Simulation summary

rhombohedral TiVC2 (R-3m, No. 166) by phonons alone in r²SCAN, at 300 K → mean free path of electrons at 300 K in r2SCAN, with any correction for spin-orbit coupling 4.1 nm, phonon-limited resistivity at 300 K in r2SCAN, with any correction for spin-orbit coupling 27.63 μΩ cm
trigonal LiZr3Te6 (P-31m, No. 162) by r²SCAN+rVV10 → net magnetic moment 0.00 μB per atom
SiSeS (Ima2) by DFT-HSE06 → calculated band gap 3.21 eV
rhombohedral Zn4SeS3 (R3m, No. 160) by a calculation of effective masses (r²SCAN on HSE06's structure, without spin-orbit coupling) → holes' distance to the next band at their edge 0.00 eV
rhombohedral Li4Pd3 (R-3m, No. 166) by vdW-DF-cx → volume 13.4 Å³ per atom
triclinic Ga3AlO6 (010) (P-1, No. 2) by DFT-r2SCAN → surface energy 0.75 J/m²
monoclinic ZnSnAsP (111) (Cc, No. 9) by r²SCAN+rVV10 → surface energy 0.96 J/m²
rhombohedral Zr8O3N2 (R-3m, No. 166) by Meep, on r²SCAN → wire-grid extinction ratio at 365 nm 22.3 dB, wire-grid transmittance at 365 nm 65 %
stannite Cu2ZnSiTe4 (I-42m) by derived from AMSET without the carriers' screening of phonons (r²SCAN's bands fitted to HSE06's, with spin-orbit coupling), and from the phonons' Boltzmann equation (r²SCAN) → peak figure of merit with holes at 600 K for the lattice scaled from 300 K 0.361
monoclinic SrLa2WO7 (P21/c, No. 14) by Boltzmann equation in r²SCAN → share of the lattice thermal conductivity that is tunnelling between modes at 300 K by the Boltzmann equation in r2SCAN 22.66 %, ratio of the lattice thermal conductivity in r2SCAN at 300 K in the best direction to that in the worst 1.36, lattice thermal conductivity in r2SCAN at 300 K in the worst direction 1.91 W/(m K), mean width of the phonons, as a share of their frequency, in r2SCAN at 300 K 3.1 %, mean lattice thermal conductivity at 300 K by the Boltzmann equation in r2SCAN 2.18 W/(m K)
tetragonal Cd4BeSe5 (I-4, No. 82) by strained cells' levels (r²SCAN, without spin-orbit coupling) → electrons' deformation potential 4.3 eV
orthorhombic Li2Ag5Ga (Pbam, No. 55) by DFT-r2SCAN → bulk modulus 76 GPa
orthorhombic SrTi2O5 (Pmmn, No. 59) by DFT-HSE06 → calculated least direct gap 4.94 eV, density 3.92 g/cm³, energy above competing phases -7 meV/atom
cotunnite HfO2 (Pnma, No. 62) by DFT-r2SCAN → shear modulus 104 GPa, Young's modulus 275 GPa [lab value: HfO2 (P21/c): shear modulus 109.2 GPa (powder, sonic resonance at room temperature); HfO2 (monoclinic, P21/c): Young's modulus 240 GPa (298 K)]
monoclinic Mg(IO3)2·H2O (P21/c, No. 14) by r²SCAN0 → formation energy -0.92 eV per atom
rhombohedral Tl2Sb3Te6 (R-3m, No. 166) by r²SCAN+rVV10 → net magnetic moment 0.00 μB per atom
trigonal Ta2N (P-31m, No. 162) by r²SCAN, intrinsic part, bands filled at 300 K → spin Hall conductivity in r2SCAN with the spin along its own flow 96 ħ/e S/cm, spin Hall conductivity in r2SCAN -386 ħ/e S/cm
monoclinic SrCa3O4 (C2/m, No. 12) by DFT-r2SCAN → shear modulus 74 GPa, Young's modulus 180 GPa
In2W3O12 (Pbcn) by HSE06, of the electrons alone, at long wavelengths → birefringence 0.018, refractive index 1.634
monoclinic YGa3N4 (Cm, No. 8) by DFT-r2SCAN → volume 13.0 Å³ per atom
chalcopyrite MgSnAs2 (I-42d, No. 122) by DFT-HSE06 → lattice thermal conductivity in its best direction at 300 K by the Boltzmann equation in HSE06 14.56 W/(m K)
orthorhombic RbY(SeO3)2 (001) (Pnma, No. 62) by DFT-r2SCAN → surface energy 0.37 J/m²
KAlTiO4 (P31c) by DFT-r2SCAN → net magnetic moment 0.00 μB per atom
tetragonal RbInTe2 (I4/mcm, No. 140) by Boltzmann equation in r²SCAN+rVV10 → share of the lattice thermal conductivity that is tunnelling between modes at 300 K by the Boltzmann equation in r2SCAN 4.62 %, ratio of the best direction's lattice thermal conductivity to the worst's at 300 K by the Boltzmann equation in r2SCAN 2.35, lattice thermal conductivity in its worst direction at 300 K by the Boltzmann equation in r2SCAN 1.01 W/(m K), mean width of the phonons, as a share of their frequency, at 300 K by the Boltzmann equation in r2SCAN 2.07 %, mean lattice thermal conductivity at 300 K by the Boltzmann equation in r2SCAN 1.46 W/(m K)
orthorhombic Zr4Al2S (Amm2, No. 38) by r²SCAN+rVV10 → ratio of the second-greatest to the greatest of the three principal plasma energies 0.49, share of sunlight that a flat surface absorbs 45 %, transmittance of daylight through a film 10 nm thick 28 %, plasmonic quality −ε1/ε2 at 633 nm 0.00, reflectance at 633 nm 51 %, contrast of the reflectance between polarisations at 633 nm 11 points
hexagonal InTi4N3 (P63/mmc, No. 194) by DFT-r2SCAN → density 6.12 g/cm³, energy above competing phases -13 meV/atom, cohesive energy 6.02 eV/atom, states at Fermi level 0.23 per eV per atom
Cr5Se8 (C2/m), (20-1) surface by DFT-r2SCAN → surface energy 0.26 J/m²
monoclinic InSCl (P21/c, No. 14) by r²SCAN+rVV10 → volume 24.5 Å³ per atom
trigonal BiAs2Te3 (P-3m1, No. 164) by r²SCAN+rVV10 → width of the hyperbolic range of photon energy 0.00 eV, chroma C* 1, lightness L* 91, redness a* -1, yellowness b* 0.0, share of sunlight that a flat surface absorbs 28 %
monoclinic Cd3Te2S (33-1) (Cc, No. 9) by r²SCAN+rVV10 → surface energy 0.42 J/m²
monoclinic SbAsSe3 (P21/c, No. 14) by r²SCANh → formation energy -0.21 eV per atom
trigonal Co2GaGe2 (P-3m1, No. 164) by DFT-r2SCAN → shear modulus 65 GPa, Young's modulus 171 GPa